crystal, symmetry, expt., theory, result
AgHgSBr, Pmma, -, r2SCAN+D3, net spin moment 0.00 μB/atom
CuMnF₄, I4/mcm, -, r2SCAN+rVV10, highest magnetic moment on any atom 4.32 μ_B; saturation magnetization 0.70 T; energy change from FM to the most stable non-FM ordering -50 meV per magnetic atom
TaRhPt, Pnma, -, r2SCAN, K0 268 GPa
HfGeF₈, C2/c, -, r2SCAN, ΔHf -3.28 eV atom⁻¹
YbAuIn₄, Cmcm, -, r2SCAN, average volume per atom 24.2 Å³/atom
Ba₂S₃, I4₁md, "density = 4.13 g/cm³ (single crystal, X-ray density, X-ray diffraction)", r2SCAN, ρ 4.22 g/cm^3; E_hull (compound itself excluded from the hull) 49 meV/atom; atomization energy per atom 4.51 eV atom⁻¹
RbAgO₂, Cmcm, -, PBE, net spin moment 0.00 μB/atom
KMnRhS₃, R3m, -, r2SCAN, E_hull (compound itself excluded from the hull) 38 meV/atom
MnTl₂Bi₂, Ibam, -, r2SCAN, net spin moment 0.00 μB/atom
LaLuO3, Pnma, -, r2SCANh, net spin moment 0.00 μB/atom
LiCoPO4, P21, -, r2SCAN+U, ΔHf -2.26 eV atom⁻¹
thallous nitrate, P3₁, "TlNO3 (Pnma): volume = 15.61 Å³/atom (300 K, diffraction)", r2SCAN, average volume per atom 15.1 Å³/atom
ThIrGe₂Si, Imm2, -, r2SCAN, net spin moment 0.00 μB/atom
Bi₄Te₃Se₃, R3m, -, HSE06, calculated energy band gap 0.63 eV
NaAuSeS, Cm, -, HSE06, net spin moment 0.00 μB/atom
Sr₄FeRuO₈, Cmmm, -, r2SCAN+U, average volume per atom 13.7 Å³/atom